At the PBEsol on HSE06 bands + spin-orbit coupling level, tetragonal ordered Ge₀.₅Si₀.₅C in P4̄m2, no. 115 (-2% biaxial strain in the (100) plane) (remark: doubtful) shows a 300 K electron mobility averaged over x, y and z of 1498 cm²/Vs, a mean μe in the strained plane at room temperature of 1688 cm²/Vs, an electron mobility perpendicular to the strained plane at room temperature of 1119 cm²/Vs, a μh (300 K, directional average) of 581.2 cm²/Vs, a mean in-plane hole mobility at room temperature (plane of strain) of 834.7 cm²/Vs and an out-of-plane hole mobility at room temperature (normal to the strain plane) of 74.26 cm²/Vs.

At the PBEsol on HSE06 bands + spin-orbit coupling level, zinc blende gallium monoarsenide in F4̄3m, no. 216 shows a 300 K electron mobility averaged over x, y and z of 9117 cm²/Vs, a mean μe in the strained plane at room temperature of 9117 cm²/Vs, an electron mobility perpendicular to the strained plane at room temperature of 9117 cm²/Vs, a μh (300 K, directional average) of 404.6 cm²/Vs, a mean in-plane hole mobility at room temperature (plane of strain) of 404.6 cm²/Vs and an out-of-plane hole mobility at room temperature (normal to the strain plane) of 404.6 cm²/Vs. As measured, it has an electron mobility of 8500 cm²/(V s) (cubic, 300 K) and a hole mobility of 400 cm²/(V s) (300 K, handbook's upper value for pure samples).

At the PBEsol on HSE06 bands + spin-orbit coupling level, zinc blende cadmium(II) selenide in F4̄3m, no. 216 (-1.6% biaxial strain in the (001) plane) shows a 300 K electron mobility averaged over x, y and z of 763.7 cm²/Vs, a mean μe in the strained plane at room temperature of 765.6 cm²/Vs, an electron mobility perpendicular to the strained plane at room temperature of 759.9 cm²/Vs, a μh (300 K, directional average) of 61.97 cm²/Vs, a mean in-plane hole mobility at room temperature (plane of strain) of 68.73 cm²/Vs and an out-of-plane hole mobility at room temperature (normal to the strain plane) of 48.46 cm²/Vs. In experiments on unstrained CdSe (zincblende, F-43m), the hole mobility is 10 cm²/(V s) (intrinsic). In experiments on unstrained CdSe (β, F-43m), the electron mobility is 500 cm²/(V s) (single crystal, 300 K, largest measured, nearly pure).

According to PBEsol on HSE06 bands + spin-orbit coupling, BeCdSSe in P3m1 (-0.75% biaxial strain in the (0001) plane) has a 300 K electron mobility averaged over x, y and z of 356.1 cm²/Vs, a mean μe in the strained plane at room temperature of 286.3 cm²/Vs, an electron mobility perpendicular to the strained plane at room temperature of 495.5 cm²/Vs, a μh (300 K, directional average) of 67.70 cm²/Vs, a mean in-plane hole mobility at room temperature (plane of strain) of 86.41 cm²/Vs and an out-of-plane hole mobility at room temperature (normal to the strain plane) of 30.26 cm²/Vs.